{"formula": "KH2PO3S", "sg": "Cm", "case": "+1% biaxial strain in the (010) plane, other dimensions held", "xc": "PBEsol", "calculated electronic band gap [eV]": 4.57}
{"formula": "bismuth sulphide (Bi2S3)", "sg": "R-3m", "xc": "PBE+D3(BJ)", "average volume per atom [Å³ per atom]": 25.5, "expt.": "Bi2S3 (Pnma): volume = 25.11 Å³/atom (diffraction)"}
{"formula": "Cu2Al2SbPCl2", "sg": "C2", "case": "-0.8% biaxial strain in the (100) plane", "xc": "PBE", "unit cell dimension a [angstrom]": 12.49, "b [angstrom]": 5.719, "lattice parameter c [angstrom]": 6.430, "crystallographic density Dx [g/cc]": 3.261, "average nearest-neighbor distance [angstrom]": 2.286, "shortest Cu–neighbor distance in the first coordination shell [angstrom]": 2.183}
{"formula": "LiMg", "sg": "P-6m2", "case": "-0.75% biaxial strain in the (10-10) plane", "xc": "PBE", "lattice parameter c [angstrom]": 5.028, "crystallographic density Dx [g/cc]": 1.232, "average nearest-neighbor distance [angstrom]": 3.080, "shortest Li–neighbor distance in the first coordination shell [angstrom]": 3.080, "maximum first-shell bond length around lithium [angstrom]": 3.120, "strain along the (10-10) plane normal [%]": 0.493}
{"formula": "Cr3Si-type CoV3", "case": "using the V3Rh cell parameters", "xc": "LDA", "remark": "doubtful", "DOS within ~0.2 eV of EF [states/eV per atom]": 0.889}
{"formula": "VTiSiGe", "sg": "Pmm2", "case": "+3.6% (001) biaxial strain", "xc": "PBE", "average volume per atom [Å³ per atom]": 15.3}
{"formula": "Hf4Ru2BN", "sg": "P-3m1", "xc": "PBE", "crystallographic density Dx [g/cc]": 12.69, "average nearest-neighbor distance [angstrom]": 2.434, "unit cell dimension a [angstrom]": 3.201, "lattice parameter c [angstrom]": 13.87, "mean distance between the ruthenium site and the 12 closest atoms [angstrom]": 2.981}
{"formula": "ZnLa", "sg": "Pm-3m", "case": "using the YZn cell parameters", "xc": "PBE", "K0 [GPa]": 82}
{"formula": "AlScN2", "sg": "R-3m", "xc": "PBEsol", "static dielectric constant ε0": 31.4}
{"formula": "Hg6S5Se", "sg": "P3m1", "xc": "PET-MAD-S 1.6 (machine-learned potential)", "lowest ω_opt(Γ) (< 0 if imaginary) [cm⁻¹]": 15.85}
{"formula": "face-centered cubic palladium", "case": "at p = 5 GPa", "xc": "PBEsol", "unit cell dimension a [angstrom]": 3.844, "crystallographic density Dx [g/cc]": 12.45, "average nearest-neighbor distance [angstrom]": 2.718, "shortest Pd–neighbor distance in the first coordination shell [angstrom]": 2.718, "maximum first-shell bond length around palladium [angstrom]": 2.718, "change in cell volume [%]": -2.276, "expt.": "Pd (Fm-3m) at ambient pressure: a = 3.891 Å, density = 12.02 g/cm³ (wrought metal)"}
{"formula": "AlCuI4", "sg": "P2/m", "case": "at p = 1.5 GPa", "xc": "r2SCAN+D3(BJ)", "unit cell dimension a [angstrom]": 6.472, "b [angstrom]": 3.951, "lattice parameter c [angstrom]": 6.832, "crystallographic density Dx [g/cc]": 5.685, "average nearest-neighbor distance [angstrom]": 2.744, "mean distance between the aluminum site and the 6 closest atoms [angstrom]": 2.754}
{"formula": "Ge5SiN8", "sg": "R-3m", "xc": "PBEsol", "electron band mass [m_0]": 0.40}
{"formula": "LaPrCl6", "sg": "P-6", "case": "+1.6% biaxial strain in the (0001) plane", "xc": "PET-OMat-S (machine-learned potential)", "strain energy per atom [meV atom⁻¹]": 1.753, "mean in-plane stress (negative in compression) [GPa]": 0.558}
{"formula": "SnBi2FeO6", "sg": "Cm", "xc": "r2SCAN", "remark": "not the ground state", "DOS within ~0.2 eV of EF [states/eV per atom]": 0.118, "spin polarisation in the vicinity of the Fermi level [%]": -69.59, "largest local spin magnetic moment μ_spin [μ_B]": 3.378}
{"formula": "HgCd4Mg3Se8", "sg": "Pm", "xc": "revPBE+D3", "directionally averaged hole effective mass (harmonic mean) [m_0]": 0.334}
{"formula": "WMoN2", "sg": "P-6m2", "xc": "PET-OMat-S (machine-learned potential)", "formation enthalpy [eV per atom]": -0.39}
{"formula": "InTi", "sg": "Pm-3m", "xc": "PBE", "average volume per atom [Å³ per atom]": 19.4}
{"formula": "Ga3In2As5", "sg": "R3m", "case": "+2% biaxial strain parallel to (0001), zero out-of-plane strain", "xc": "PBE", "calculated electronic band gap [eV]": 0.00, "expt.": "Ga0.6In0.4As (alloy, F-43m): band gap = 0.9 eV (polycrystal, direct, n-type, extrapolated to 0 K, optical absorption)"}
{"formula": "Pb3GeSi6", "sg": "R3m", "xc": "r2SCAN+SOC", "remark": "doubtful", "DOS within ~0.2 eV of EF [states/eV per atom]": 0.117}
{"formula": "Al2Cu3Ag3", "sg": "R-3m", "xc": "EAM (force field)", "C11 [GPa]": 120.8, "C12 [GPa]": 76.76, "C13 [GPa]": 60.13, "C33 [GPa]": 153.1, "C44 [GPa]": 6.31}
{"formula": "Pd2BaCS", "sg": "P4mm", "xc": "PBEsol", "crystallographic density Dx [g/cc]": 7.341, "average nearest-neighbor distance [angstrom]": 2.423, "unit cell dimension a [angstrom]": 3.821, "lattice parameter c [angstrom]": 6.106, "mean distance between the sulfur site and the 5 closest atoms [angstrom]": 2.653}
{"formula": "titanium(IV) oxide (TiO2)", "sg": "P4_2/nmc", "xc": "r2SCAN", "crystallographic density Dx [g/cc]": 4.494, "average nearest-neighbor distance [angstrom]": 1.884, "unit cell dimension a [angstrom]": 3.367, "lattice parameter c [angstrom]": 5.206, "mean distance between the titanium site and the 4 closest atoms [angstrom]": 1.884, "expt.": "TiO2 (phase not stated): density = 4.23 g/cm³ (fully dense)"}
{"formula": "Zn3Sb2", "sg": "Pn-3m", "xc": "r2SCAN", "crystallographic density Dx [g/cc]": 5.896, "average nearest-neighbor distance [angstrom]": 2.719, "unit cell dimension a [angstrom]": 6.280, "mean distance between the antimony site and the 6 closest atoms [angstrom]": 2.719, "expt.": "Zn3Sb2 (orthorhombic): density = 6.33 g/cm³"}